Lattice constant a: theory against experiment

CaCdGe (P-62m): calculated: LDA 7.14 Å; r2SCAN 7.316 Å; PBEsol 7.215 Å | experiment: 7.306 Å (hexagonal P-62m, powder XRD)
CrSe (P63/mmc): calculated: PBEsol 3.668 Å | experiment: 3.71 Å (NiAs type); 3.68 Å (NiAs type, composition may deviate from nominal)
CsCd4As3 (P4/mmm): calculated: r2SCAN 4.536 Å; LDA 4.424 Å; PBE 4.582 Å | experiment: 4.499 Å (200 K, diffraction)
NaAlH4 (I41/a): calculated: r2SCAN 4.956 Å; HSE06 4.977 Å; PBEsol 4.917 Å; PBE 4.998 Å | experiment: 5.024 Å (scheelite type); 5.021 Å; 4.98 Å (tetragonal, powder, 8 K, neutron diffraction)